Computed values

compound  symmetry  system  functional  remark  result  expt.
RbTiO(PO$_{4}$) (rubidium titanyl phosphate)  Pna2$_{1}$, no. 33  -  r2SCAN0  -  compression modulus 96 GPa  -
Ge$_{3}$Ta$_{5}$  I4/mcm, no. 140  -  rVV10  -  ΔE$_{f}$ -0.27 eV atom⁻¹  -
CoSc$_{2}$  I4/mcm, no. 140  -  RPBE  -  ΔE$_{f}$ -0.23 eV atom⁻¹  formation enthalpy -80.09 kJ/mol (powder, direct synthesis calorimetry)
pyrophanite (MnTiO3)  R-3  -  vdW-DF3-opt2  in its own antiferromagnetic order  magnetic moment 0.00 Bohr magnetons per atom  -
demicheleite-(I) (BiSI)  Pnma  -  OFR2  -  computed direct band gap 1.92 eV  smallest direct gap 1.63 eV (room-temperature photoluminescence peak)
chalcopyrite CuGaS2  I-42d  -  DFT (PBE)  -  V/N 19.2 Å³ per atom  volume 18.75 Å³/atom (diffraction)
thio-LISICON Li$_{4}$GeS$_{4}$  -  -  DFT (PBEsol)  -  ΔE$_{f}$ -1.08 eV atom⁻¹  -
rock-salt ScN  Fm-3m  -  rVV10  -  V/N 11.6 Å³ per atom  volume 10.94 Å³/atom (diffraction)
B2 ScRu  Pm-3m  -  DFT (r2SCAN)  -  cohesive energy per atom 5.72 eV atom⁻¹  -
Br$_{2}$LaS$_{2}$Sb  P2$_{1}$/c, no. 14  structure from r2SCAN with the rVV10 vdW correction  DD-r2SCANH with spin-orbit coupling  -  computed VBM–CBM gap 3.42 eV  -
MoO$_{7}$SeZn$_{2}$  P2$_{1}$, no. 4  single point on the r2SCAN geometry  G0W0 and the Bethe-Salpeter equation, for the lowest exciton, which may be dark or indirect  -  computed opt. band gap 4.55 eV  -
SrGa$_{2}$O$_{4}$ (strontium gallate)  P2$_{1}$/c, no. 14  -  DFT (PBEsol)  -  V/N 14.2 Å³ per atom  volume 14.42 Å³/atom (diffraction)
L21 GaMnRu$_{2}$  -  -  rVV10  -  lattice parameter a 6.025 Å  a = 5.992 Å (L21, 298 K)
alpha-AgGaO2  R-3m  -  RPBE  -  lattice parameter a 3.070 Å; c 18.973 Å  a = 2.989, c = 18.534 Å (3-layer polytype, powder)
K$_{2}$ReH$_{9}$ (potassium nonahydridorhenate)  P-62m, no. 189  -  DFT (r2SCAN)  -  cohesive energy per atom 2.85 eV atom⁻¹  -
rock salt lead selenide  -  -  PBE0  -  TO(Γ) frequency 22.4 cm^-1  zone-centre TO phonon 44 cm⁻¹ (300 K)
inverse Heusler CoFe$_{2}$Si  F-43m, no. 216  -  revTPSS  -  ΔE$_{f}$ -0.45 eV atom⁻¹  -
cubic nickel oxide  -  -  r2SCAN+D4  with HSE06's ε∞  frequency of the highest optical mode at Γ with LO–TO splitting 602 cm^-1; long-wavelength LO phonon frequency ω$_{LO}$ 602 cm^-1  zone-centre LO phonon 580 cm⁻¹ (298 K, green NiO, infrared)
fluorite terbium dioxide  Fm-3m, no. 225  4f electrons treated as valence  RPBE  -  computed VBM–CBM gap 0.62 eV  optical gap 2.0 eV (for charge transfer from O 2p to Tb 4f, at an unstated temperature, by diffuse reflectance)
cubic barium fluoride  Fm-3m, no. 225  -  PET-MAD (a learned potential that was trained on r2SCAN), at its own relaxed structure and not DFT's  -  V/N 19.8 Å³ per atom  volume 19.86 Å³/atom (diffraction)
cubic Laves phase Fe$_{2}$Gd  -  -  DFT (PBE)  -  V/N 16.3 Å³ per atom  -
NdN (neodymium nitride)  Fm-3m, no. 225  -  DFT-LDA  -  V/N 16.3 Å³ per atom  volume 16.87 Å³/atom (diffraction)
Co3S4  Fd-3m  -  B3LYP  -  V/N 16.3 Å³ per atom  volume 14.84 Å³/atom (diffraction)
rock salt lithium chloride  -  -  optB86b-vdW  -  compression modulus 35 GPa  bulk modulus 29.68 GPa (298 K, isothermal)